Formula, Symmetry, System, measured, Functional, Remark, Result
CsRbF2, P4/mmm, -, -, PBEsol, without LO-TO splitting, ω_max(Γ) 238 cm-1
AlLaSn, P63/mmc, -, -, r2SCAN, -, ΔH_f -0.67 eV atom⁻¹
ZnInNO, Pmc21, -, -, r2SCAN, -, D_calc 6.284 g/cm³; mean nearest-neighbour (NN) spacing 2.038 Å; cell length a 3.486 Å; b 5.809 Å; lattice parameter c 5.486 Å; average of the 4 shortest interatomic distances from the In site 2.120 Å
half-Heusler TiIrSb, F-43m, +1.2% uniaxial strain along [110], -, PBEsol, -, strain energy E_s 1.461 meV/atom; uniaxial stress σ (positive in tension) 2.203 GPa
delafossite cuprous aluminate, R-3m, +2% biaxial strain in the (10-10) plane, "unstrained CuAlO2 (CsCl2I type, R-3m): a = 2.87, c = 16.98 Å; unstrained CuAlO2 (rhombohedral, R-3m): density 5.104 g/cm³ (X-ray)", r2SCAN, -, cell length a 2.838 Å; lattice parameter c 17.28 Å; D_calc 4.991 g/cm³; mean nearest-neighbour (NN) spacing 1.898 Å; minimum first-shell distance around O 1.898 Å; distance from O to its farthest first-shell neighbor 1.931 Å
ZnPt2In, Pmm2, -0.5% biaxial strain in the (010) plane, -, MACE-MPA-0 (machine-learned potential), without LO-TO splitting, ω_max(Γ) 178 cm-1
GaAlAsSb, R3m, -1% biaxial strain in the (0001) plane, -, HSE06, -, calculated band gap E_g 0.24 eV
B19 TiAu, -, -, "ordered moment 0.15 μB (for Ti, at 2 K, by neutron diffraction, on a polycrystal)", LDA, -, density of states within about 0.2 eV of the Fermi energy 1.174 states/eV per atom; ⟨v_F⟩ 2.759 10⁵ m/s; DOS spin polarization near E_F 2.21 %; maximum local spin moment 0.176 μ_B
ZrRuRh2B, P4/mmm, -, -, HSE06, -, density of states within about 0.2 eV of the Fermi energy 0.459 states/eV per atom
ordered Mg0.4Zn0.6S0.8Se0.2, R3m, -, -, r2SCAN, without LO-TO splitting, ω_max(Γ) 387 cm-1
Y3SbBi2, P-3m1, -, -, r2SCAN+SOC, -, calculated band gap E_g 0.00 eV
Mg3Sc2Fe, P4/mmm, -, -, HSE06, -, ΔH_f 0.04 eV atom⁻¹
W2RhAg, I4/mmm, -, -, PBEsol, -, ΔH_f 0.35 eV atom⁻¹
Cu2InBTe3Se, P1, -, -, HSE06, -, calculated band gap E_g 1.52 eV
Sr2TeI2, P-3m1, -, -, vdW-DF-cx, -, conduction-band effective mass 0.43 mₑ
AlB2N2P, I-4m2, -3% uniaxial strain along [110], -, r2SCAN, without LO-TO splitting, ω_max(Γ) 971 cm-1
Pt3Ag2Cu, P-3m1, -2% uniaxial strain along [11-20], -, r2SCAN, -, density of states within about 0.2 eV of the Fermi energy 0.387 states/eV per atom; strain energy E_s 4.961 meV/atom; uniaxial stress σ (positive in tension) -5.520 GPa
ordered Sn0.625Ge0.375, P1, -, -, HSE06, -, ΔH_f 0.16 eV atom⁻¹
Ta2WTi, Fm-3m, -, -, HSE06, without LO-TO splitting, ω_max(Γ) 216 cm-1
Hf2Pd, I4/mmm, -, volume 19.48 Å³/atom (diffraction), LDA, doubtful: the cell isn't fully relaxed, volume 18.3 Å^3/atom
ordered KNa0.5Li0.5S0.5Se0.5, Pmm2, -0.5% biaxial strain in the (100) plane, -, r2SCAN, -, ε(0) 9.2
ordered Mg0.25Cd0.75S0.5Se0.5, R3m, "+2% biaxial strain in the (0001) plane, other dimensions held", -, r2SCAN, -, strain energy E_s 8.774 meV/atom; mean biaxial stress (tension positive) 3.189 GPa
cubic Cs2NaAlF6, Fm-3m, -1% biaxial strain in the (001) plane, -, r2SCAN, -, lowest ω_opt(Γ) (< 0 if imaginary) 86.54 cm-1
SrHfO3, Cmcm, -, -, MACE-MPA-0 (machine-learned potential), -, volume 13.9 Å^3/atom